Computed values

| Compound | Space group | Case | experimental value | Functional | Remark | Calculated direct band gap [eV] |
|---|---|---|---|---|---|---|
| GaAlSb2 | P3m1 | (11-20) face, t_film = 4.3 Å | - | HSE06@PBE | - | 1.961 |
| HfSiC2 | R3m | (11-20) surface, 5.0 Å film | - | DFT (PBEsol) | doubtful: the gap is so narrow that the bands may be crossed or inverted | 0.091 |
| HfSn2Se6 | C2/m | atomically thin sheet, 2-layer | - | PBE0@PBE | - | 2.176 |
| caesium iodide (CsI) | - | thin film exposing the (001) face, ~8 Å thick | - | HSE03 | - | 4.703 |
| GeSiO4 | Cmmm | (010) surface, 12.2 Å film | - | HSE03 | - | 3.935 |
| Sc3AlN4 | C2/m | (0 1 0) face, t_film = 6.2 Å | - | HSEsol | - | 2.301 |
| stishovite (silicon(IV) oxide) | - | (0 0 1) face, t_film = 4.0 Å | bulk SiO2 (P42/mnm): optical gap = 8.75 eV (single crystal, 290 K, optical absorption threshold) | DFT (PBEsol) | - | 2.255 |
| GaAlO3 | Pmn21 | (1 0 0) face, t_film = 10.7 Å | GaAlO3 (alloy, R-3c): band gap = 6.45 eV (film, XPS energy-loss onset) | HSEsol | doubtful: the cells may differ in a second way, such as a distortion that only some of them made, so their differences needn't come from the stated change | 4.194 |
| InGaAs2 | P3m1 | (11-20) face, t_film = 8.3 Å | bulk Ga0.5In0.5As (alloy, F-43m): band gap = 0.81 eV | r2SCAN meta-GGA | - | 1.560 |
| CaLaAlO4 | I4mm | (100) surface, 5.6 Å film | - | HSE06@PBE | - | 3.407 |
| alpha-cadmium(II) sulfate | Pmn21 | (1 0 0) face, t_film = 13.2 Å | - | PBE+D3 | - | 3.048 |
| Ag3In2BiO6 | C2/m | (0 1 0) face, t_film = 10.2 Å | - | PBEsol0 | - | 3.443 |
| Pb2SSe | P3m1 | (11-20) face, t_film = 10.1 Å | bulk PbS0.5Se0.5 (alloy, Fm-3m): band gap = 0.33 eV (300 K) | HSE06@PBE | - | 1.977 |
| sodium bisulfide (NaHS) | P21/m | (1 0 0) face, t_film = 11.3 Å | - | HSE06 hybrid DFT | - | 4.007 |
| CdSiNSb | P3m1 | (11-20) face, t_film = 5.9 Å | - | DFT-LDA | - | 1.018 |
| MgCd2PAs | P3m1 | (11-20) face, t_film = 4.2 Å | - | revPBE | - | 1.019 |
| tetragonal silver monoiodide | - | atomically thin sheet, 1L nanosheet | bulk AgI (wurtzite, P63mc): band gap = 2.8 eV (300 K) | HSE06 hybrid DFT | - | 3.123 |
| MoSeTe | P-3m1 | atomically thin sheet, 1L nanosheet | - | PBE0@PBE | - | 2.638 |
| rock salt lithium iodide | - | - | band gap = 6.1 eV (NaCl structure) | HSE06@PBE | - | 5.182 |
| CsInI2 | P-3m1 | (10-10) face, t_film = 4.5 Å | - | HSE06@PBE | - | 3.008 |
| ilmenite-type MgSnO3 | R-3 | - | - | HSE06 hybrid DFT | - | 4.606 |
| Ga3AlP2As2 | Cm | (010) surface, 5.9 Å film | - | HSE06@PBE | - | 1.121 |
| Mg4CdS5 | I-4m2 | (1 0 0) face, t_film = 8.1 Å | - | HSE03 | - | 3.461 |
| lead sulphide (PbS) | P63mc | (11-20) face, t_film = 6.2 Å | bulk PbS (rocksalt, Fm-3m): smallest direct gap = 0.41 eV (300 K, direct) | r2SCAN meta-GGA | - | 1.452 |